Within r²SCAN, Mn3P (space group No. 82) is found to have a bulk modulus of 76 GPa.
Within anisotropic Eliashberg theory in r²SCAN, Y3RuAl3Si2 (space group No. 189) is found to have an anisotropic Eliashberg T_c (r2SCAN, with any spin-orbit correction) of 0.0 K.
a (10-14)-oriented ZnGaSbTe surface (space group No. 160) was studied in r²SCAN+rVV10, where its E_surf equals 0.73 J/m2.
La4In2O (space group No. 139) (wavelength: 633, thickness: 10) was studied in PBEsol, for the best-conducting or the mean polarisation (remark: above a zero of ε1 at 1.08 eV that is too damped to count), where its energy ħω_pl of the lowest plasma resonance (highest-conductivity or mean polarisation) equals 10.74 eV.
Ca3Al2Si3O12 garnet was studied in r²SCAN0, where its theoretical bandgap equals 8.34 eV.
Within r²SCAN, a (131)-oriented CaCuGe2 surface (space group No. 63) is found to have an E_surf of 0.77 J/m2.
Cu2NiTeO6 (space group No. 24) (temperature: 300, grain: 20) was studied in Boltzmann equation in PET-OMat, on a structure that the potential relaxed and DFT didn't (remark: without scattering by spins), where its MLIP-BTE ⟨κ_lat⟩ at 300 K equals 1.32 W m⁻¹ K⁻¹, its lattice thermal conductivity along the most conductive direction at 300 K from the Boltzmann transport equation with a machine-learned potential equals 1.38 W m⁻¹ K⁻¹, its κ_L along the lowest-κ direction at 300 K (MLIP, BTE) equals 1.28 W m⁻¹ K⁻¹, its ratio of maximum to minimum directional lattice thermal conductivity at 300 K from the Boltzmann transport equation with a machine learning interatomic potential equals 1.07, its average lattice thermal conductivity without isotope scattering at 300 K from the Boltzmann transport equation with a machine-learned interatomic potential equals 1.32 W m⁻¹ K⁻¹ and its MLIP lattice thermal conductivity in the a direction at 300 K from the phonon BTE equals 1.28 W m⁻¹ K⁻¹.
Na2PtTe2 (space group No. 36) was studied in Meep, on r²SCAN+rVV10 with the gap of HSE06, where its wire-grid polarization extinction ratio (PER) at 365 nm equals 21.4 dB and its WGP transmittance T at λ = 365 nm equals 68 %.
Within r²SCAN, TiV2N (space group No. 129) is found to have an rms Fermi velocity of 2.59 10⁵ m/s, an unscreened plasma frequency along a of 3.42 eV, a b-axis plasma energy ħω_p of 3.42 eV and a ħω_p,c of 1.91 eV.
Within Boltzmann equation in r²SCAN, Ca3IrO6 (space group R-3) is found to have a proportion of the phonon thermal conductivity due to interband tunnelling at 300 K in r2SCAN of 4.76 % and a mode-averaged phonon linewidth normalized by frequency at 300 K with the r2SCAN meta-GGA of 1.5 %.
Within HSE, Na4TiO4 (space group P-1) is found to have a theoretical direct band gap of 5.01 eV.
ordered Cd0.25Zn0.75Se (space group No. 121) (temperature: 300) was studied in r²SCAN, where its lattice thermal conductivity κ_L in the c direction at 300 K from the phonon BTE with the r2SCAN functional equals 7.94 W m⁻¹ K⁻¹ and its increase in κ_L from natural abundance to isotopically pure at 300 K in r2SCAN equals 2.7 %.
Within PBEsol against the same mixture relaxed again, Zr2AlC MAX phase (space group No. 194) (compare: mixture) is found to have a PBEsol decomposition energy ΔE_decomp (compound minus competing-phase mixture) of 22 meV atom⁻¹.
Within r²SCAN, Zn2Ge2As3P (space group No. 5) is found to have a formation energy from the elements of -0.24 eV per atom.
Within r²SCAN+U, Na2Ni3O5 (space group No. 12) is found to have a density of 5.23 g/cm³, an energy relative to the most stable decomposition products of 42 meV atom⁻¹ and a density of states at the Fermi energy of 0.19 per eV per atom.
Within r²SCAN, Ba3ReN4 (space group Pmn21) is found to have a mean atomic volume of 22.6 Å³ per atom.
Within r²SCAN, Mg16TiAl12 (space group No. 217) is found to have a mean atomic volume of 19.3 Å³ per atom.
Within r²SCAN, ZnTi3N2 (space group No. 194) is found to have a bulk modulus of 176 GPa.
a (111)-oriented Ag3Au2Sn surface (space group No. 70) was studied in GGA-PBEsol, where its work function Φ equals 4.51 eV.
Within DD-RSH-CAM with spin-orbit coupling, ordered MgSe0.5S0.5 (space group No. 115) is found to have a theoretical DD-RSH-CAM direct–fundamental gap difference E_g,dir − E_g of 0.00 eV.
Within linear response in r²SCAN, BaZn (space group No. 221) is found to have an electron-phonon coupling parameter λ_el-ph of 0.57.
Within r²SCAN, Sr2Zn2Al (space group Immm) is found to have a ratio of the second-largest to the largest principal plasma energy of 0.85, a solar absorptance α_s (flat surface) of 39 %, a visible light transmission (VLT) at 10 nm film thickness of 32 %, a plasmonic figure of merit −ε′/ε″ at 633 nm of 0.58, a power reflection coefficient at 633 nm of 63 % and a 633 nm reflectivity contrast between light polarizations of 28 points.
Within r²SCAN, intrinsic part, bands filled at 300 K, MgHf3N4 (space group No. 12) is found to have a spin Hall conductivity (r2SCAN) of -25 ħ/e S/cm and a r2SCAN spin Hall conductivity with spin polarization parallel to the spin current of 83 ħ/e S/cm.
Within r²SCAN, MgZnPtO4 (space group No. 91) is found to have a density of 7.54 g/cm³, an energy relative to the most stable decomposition products of -34 meV atom⁻¹ and an E_coh of 4.54 eV per atom.
Hf3AlB8 (space group No. 191) was studied in r²SCAN, where its resistivity ρ at 300 K equals 11.8 μΩ cm.
Within perturbation theory (r²SCAN), Cs2SnSe3 (space group No. 12) is found to have an ε_∞ used in AMSET of 4.0.
rutile-type zirconium(IV) oxide was studied in DD-r²SCANH with spin-orbit coupling, where its theoretical bandgap equals 6.03 eV. As measured, ZrO2 (P21/c) has a band gap of 5.5 eV.
Within r²SCAN+rVV10, Ag2In2Te3Se (space group C2) is found to have a lattice thermal conductivity along the a axis at 300 K from the Boltzmann transport equation with r2SCAN of 1.14 W m⁻¹ K⁻¹, a lattice thermal conductivity along the b axis at 300 K (BTE, r2SCAN) of 1.06 W m⁻¹ K⁻¹, a lattice thermal conductivity κ_L in the c direction at 300 K from the phonon BTE with the r2SCAN functional of 1.08 W m⁻¹ K⁻¹, a mean free path above which phonons carry half of the heat at 300 K (Boltzmann transport, r²SCAN) of 46.0 nm, a directionally averaged lattice thermal conductivity κ_l at 300 K for a monoisotopic composition (Peierls–Boltzmann equation, r2SCAN) of 1.09 W m⁻¹ K⁻¹ and a four-phonon (4ph) share of scattering among the phonons responsible for heat transport at 300 K from the Peierls–Boltzmann equation in r2SCAN of 31.9 %.
Within r²SCAN, Zr5ZnSn3 (space group P63/mcm) is found to have a formation energy from the elements of -0.64 eV per atom.
Within GGA-PBEsol, FeB-type hafnium monoboride (space group No. 62) is found to have a bulk modulus of 206 GPa.
Within HSE, ZnAuGaS3 (space group No. 8) is found to have an electron complexity factor (HSE06) of 1, a HSE06 electron effective mass along the lightest direction of 0.16 m0, a HSE06 electron effective mass along the heaviest direction of 0.19 m0, a minimum same-k energy spacing from the lowest conduction band to the next near the conduction band minimum in HSE06 of 1.79 eV, an assured HSE06 conduction-band complexity factor of 1 and an assured m*_DOS,e (HSE06) of 0.17 m0.
Within r²SCAN+rVV10, a (10-14)-oriented Y2SiTe surface (space group No. 166) is found to have an E_surf of 0.82 J/m2.